Calculated properties

| Compound | Space group | System | experiment | Method | Remark | Result |
|---|---|---|---|---|---|---|
| hafnium tantalum niobium nitride (HfTa2Nb3N6) | P-6m2, hexagonal | substitutional S on the N site (next to 6 Nb), 1 of 24 replaced | - | DFT-HSE06 | - | ΔE_sub 3.22 eV |
| scandium gallium oxide (Sc3GaO) | P6_3/mmc, hexagonal | neutral Sc vacancy, calculated in a cell of 30 atoms | - | DFT-PBEsol | - | average DOS within approximately ±0.4 eV of the Fermi level 0.744 states/eV per atom |
| Mg3Cd2Zn3S8 | Pm | Sb substituting for Mg (site 3 of 3), 1 in 6 | - | DFT-PBEsol | - | theoretical largest energy gap near the Fermi level 1.087 eV; theoretical energy of the lowest unoccupied state relative to the highest occupied state 0.000 eV |
| dihafnium silicide | I4/mcm, tetragonal | substitutional Pb on the Hf site, 1 of 16 replaced | - | r2SCAN+SOC | doubtful: it includes the strain energy of another functional's geometry | ΔE_sub 2.59 eV |
| Pt-Ni-Cu-Al compound PtNi2Cu3Al6 | I4mm, tetragonal | substitutional In on the Al site (next to 6 Al, 2 Cu, 4 Ni and 2 Pt), doped with 16.7% indium | - | HSE12s | - | average DOS within approximately ±0.4 eV of the Fermi level 0.205 states/eV per atom |
| Co-Sn compound CoSn4 | P4/nbm, tetragonal | (100) surface, 12.4-Å-thick slab | - | OFR2 | doubtful | average DOS within approximately ±0.2 eV of the Fermi level 0.521 states/eV per atom |
| Sc-Cu-Bi compound Sc2Cu2Bi | P4/mbm, tetragonal | (101) surface, 6.7-Å-thick slab | - | DFT-PBEsol | - | surface energy 1.30 J/m2 |
| vanadium dioxide | P-1, triclinic | (100) surface, 9.2-Å-thick slab | - | HSEsol | - | maximum spin magnetic moment on a single atom 1.441 Bohr magnetons |
| Ag-Cu compound Ag9Cu | P4/m, tetragonal | (101) surface, 13.5-Å-thick slab | - | rev-vdW-DF2 | doubtful: the k-mesh, or the interpolation on it, may be too coarse | average DOS within approximately ±0.2 eV of the Fermi level 0.296 states/eV per atom |
| tantalum chromium aluminum carbide (TaCrAlC) | P-6m2, hexagonal | (11-20) surface, 7.4-Å-thick slab | - | HSE12s | - | average DOS within approximately ±0.2 eV of the Fermi level 0.293 states/eV per atom; spin polarization P close to the Fermi level -17.49 %; maximum spin magnetic moment on a single atom 3.073 Bohr magnetons |
| AgPS | Pnma, orthorhombic | (100) surface, 5.9-Å-thick slab | - | DFT-HSE06 | - | theoretical direct gap E_g,dir 0.946 eV |
| N2SbU2 | P-3m1, trigonal | (11-20) surface, 3.8-Å-thick slab | - | DFT-PBEsol | - | average nearest-neighbor distance 2.290 Å; distance between the top and bottom atomic planes of the slab 2.323 Å; shortest interatomic contact 2.095 Å |
| Pd-Cu-In compound Pd2CuIn | I4/mmm, tetragonal | (100) surface, 6.1-Å-thick slab | - | DFT-HSE06 | - | theoretical VBM–CBM gap 0.00 eV |
| Sr-Pd-Au-Ga compound Sr2Pd3AuGa4 | P-4m2, tetragonal | neutral native Au interstitial, calculated in a cell of 30 atoms | - | MVS | - | average DOS within approximately ±0.4 eV of the Fermi level 0.450 states/eV per atom |
| LaMoO4 | C2/c | (010) surface, 11.4 Å film | - | DFT-PBEsol | - | surface energy 0.88 J/m2 |
| cadmium zinc selenide (Cd2ZnSe3) | Imm2, orthorhombic | (010) surface, 6.3-Å-thick slab | bulk Cd2ZnSe3 (alloy, P63mc): band gap = 1.99 eV (295 K, photoluminescence) | HSE12 | - | theoretical direct gap E_g,dir 2.646 eV |